Calculated properties

[SevenNet-l3i5 (machine-learned potential)] A15 Ta₃Sb: formation energy = -0.11 eV per atom
[GGA-PBE] LiCuCl₂ [No. 156]: volume = 20.4 Å³ per atom
[DFT-LDA] FeSi-type cobalt monogermanide, (001) slab, 6.9 Å film: workfunction = 4.52 eV
[GGA-PBEsol] Ti (titanium) [No. 191], (101̄0) slab, 6.6 Å film: workfunction = 3.64 eV; vs observed: Ti (hcp, P63/mmc): work function 4.33 eV
[SCAN] wurtzite magnesium telluride [No. 186], (101̄0) slab, 11.9 Å film: E_vac − E_VBM = 6.06 eV
[GGA-PBE] LiSbTi2S6 [R3], neutral S interstitial, 30-atom cell, from the pure elements: ΔEf = 0.93 eV
[r2SCAN meta-GGA] ScInN2 [P4/mmm], (110) surface, 4.6 Å film: E_vac − E_VBM = 3.86 eV
[GGA-PBE] NiAl [P213]: DOS near EF (about ±0.2 eV) = 0.312 states/eV per atom
[GGA-PBEsol] BiScSeTe2, neutral Bi vacancy in a sheet, 20-atom cell (remark: doubtful): workfunction = 5.34 eV
[PBE+D3(BJ)] Bi₃AsSe₆ [No. 8], sheet, 1 layer: formation energy = -0.24 eV per atom
[HSEsol] Na₅H₇Se₄O₁₈ [No. 2]: computed maximum gap around the Fermi energy = 5.195 eV, computed E_LUMO − E_HOMO = 5.195 eV
[PBE+U+D3] Mg3Zn2O5 [R-3m], Ag substituting for Mg (site 1 of 2), 1 in 12: net μ_spin per cell = 1 Bohr magnetons, largest atomic spin magnetic moment = 0.358 Bohr magnetons
[rev-vdW-DF2] chalcopyrite silver gallium sulfide [No. 122]: computed smallest valence-to-conduction band gap at the same k-point = 1.001 eV; vs observed: band gap 2.65 eV
[HSE06@PBE] Li₂AlGaTe₄ [No. 82]: computed band gap = 2.37 eV
[GGA-PBEsol] ScBN₂ [No. 12], (001) slab, 14.6 Å film: workfunction = 4.42 eV
[r2SCAN meta-GGA] Ni₃In₂Bi₂ [No. 12], (110) slab, 11.9 Å film (remark: doubtful: it includes the strain energy of another functional's geometry): γ_surf = 0.94 J/m^2